[DFT-PBEsol] orthorhombic Ga5N4As in Imm2: transverse speed of sound in a polycrystal = 3.592 km/s, elastic Debye temperature = 504.8 K
[DFT-PBEsol] trigonal Ge3Si2C in P3m1: elastic constant C33 = 219.3 GPa, elastic constant C44 = 55.36 GPa, Poisson's ratio (Hill average) = 0.242, Vickers hardness (empirical estimate) = 8.676 GPa, longitudinal speed of sound in a polycrystal = 6.213 km/s, transverse speed of sound in a polycrystal = 3.623 km/s
[r²SCAN+rVV10] B2 PdIn, (111) plane strained biaxially by +2%, remaining dimensions unchanged: density of states within about 0.2 eV of the Fermi level = 0.332 states/eV per atom, mean Fermi velocity = 10.62 10⁵ m/s, energy relative to the unstrained cell = 12.25 meV/atom, mean in-plane stress, positive in tension = 5.551 GPa
[DD-r²SCANH] tetragonal ZnZrN2 in I-42d: theoretical smallest direct gap = 3.775 eV
[RS-DDH] Rb2CN2 in C2/m: theoretical band gap = 5.5 eV
[DFT-PBEsol] cubic ordered VW0.5Mo0.5 in Fm-3m, under an applied pressure of 1.5 GPa: lowest optical phonon at the zone centre (negative if imaginary) = 197.5 cm⁻¹
[SevenNet-0 (machine-learned potential)] orthorhombic Ag3PdCu2Sn2 in Amm2: formation energy = -0.1 eV per atom
[DFT-r2SCAN] monoclinic Sn2O3 in P21/c, (001) plane strained biaxially by -2.25%, remaining dimensions unchanged (remark: without LO-TO splitting): highest zone-center phonon = 681 cm⁻¹
[DFT-HSE06] tetragonal ordered Rb0.5K1.5S in P-4m2: theoretical band gap = 3.1 eV
[DFT (LDA)] ScCo in Pm-3m: volume = 14 Å³ per atom; vs lab value: volume = 15.55 Å³/atom (diffraction)
[r²SCAN+D3(BJ)] CaMgBiCl in R-3m: volume = 28 Å³ per atom
[r²SCAN+SOC] tetragonal NbRh2Hg in I4/mmm: volume = 16 Å³ per atom
[SevenNet-l3i5+D3(BJ) (machine-learned potential)] trigonal MgZn2F6 in P-31m, under an applied pressure of 16 GPa: volume = 10 Å³ per atom
[MACE-MPA-0 (machine-learned potential)] tetragonal Y2Sc2O in P4/mmm (remark: without LO-TO splitting): highest zone-center phonon = 310 cm⁻¹
[DFT-PBEsol] rhombohedral BaIr2Ni in R3m: elastic constant C13 = 18.15 GPa, elastic constant C33 = 143.8 GPa, elastic constant C44 = 10.57 GPa, Poisson's ratio (Hill average) = 0.329
[AM05] trigonal Ru3AgNi2 in P3m1: volume = 13 Å³ per atom
[rev-vdW-DF2] tetragonal CdSiN2 in I-4m2: volume = 19 Å³ per atom
[MS2] RbLiS in P-6m2: volume = 25 Å³ per atom; vs lab value: RbLiS (P4/nmm): volume = 23.67 Å³/atom (diffraction)
[DFT-HSE06] rhombohedral LaPt4Al3 in R-3m, under biaxial strain of +1.5% in the (11-20) plane: density of states within about 0.2 eV of the Fermi level = 0.232 states/eV per atom, energy relative to the unstrained cell = 4.988 meV/atom, mean in-plane stress, positive in tension = 2.931 GPa
[DFT-PBEsol] monoclinic Pb3SnSe4 in C2/m: volume = 28 Å³ per atom
[LDA+SOC] hexagonal VSe in P63/mmc, under biaxial strain of -2.4% in the (0001) plane (remark: not the ground state): theoretical band gap = 0.0 eV
[OFR2] rhombohedral VNb5N6 in R32: density of states within about 0.4 eV of the Fermi level = 0.158 states/eV per atom
[DFT-r2SCAN] orthorhombic CsLiCu2Br4 in I222, under uniaxial strain of +1% in the [100] direction, other dimensions fixed (remark: without LO-TO splitting): highest zone-center phonon = 304 cm⁻¹
[r²SCAN+D3(BJ)] 1T-HfSe2, under uniaxial strain of -0.8% in the [11-20] direction: volume = 25 Å³ per atom
[PET-MAD-S 1.6+D3(BJ) (machine-learned potential)] wurtzite ZnTe in P63mc: mean lattice thermal conductivity at 300 K = 27.88 W/(m K), lattice thermal conductivity across the c axis at 300 K = 27.30 W/(m K), lattice thermal conductivity along the c axis at 300 K = 29.02 W/(m K), mean lattice thermal conductivity at 300 K with a single isotope of each element = 29.19 W/(m K); vs lab value: ZnTe (F-43m): thermal conductivity = 18 W/(m K) (300 K); ZnTe (cubic, F-43m): thermal conductivity = 0.18 W/(cm K), or 18 W/(m K) (300 K)
[rVV10] Bi2S2Se in R-3m, +1.6% uniaxial strain along [1-100], other dimensions held: energy relative to the unstrained cell = 1.874 meV/atom, uniaxial stress, positive in tension = 1.327 GPa
[DFT-HSE06] orthorhombic SnSb3 in Pmm2: theoretical band gap = 0.0 eV
[revTPSS] half-Heusler NbFeBi: electron effective mass = 0.34 electron masses
[DSH+SOC] ZrPt2Se5Te in Cm: theoretical band gap = 0.7 eV
[DD-RSH-CAM] orthorhombic Sn2CN4 in Aea2, under uniaxial strain of +1.2% in the [001] direction: theoretical smallest direct gap = 3.898 eV
[DFT-HSE06] trigonal In3B3As4Sb2 in P3m1 (remark: doubtful: it includes the strain energy of another functional's geometry): formation energy = 0.3 eV per atom
[PET-OMat-S (machine-learned potential)] tetragonal Pd4Se in P-421c: volume = 16 Å³ per atom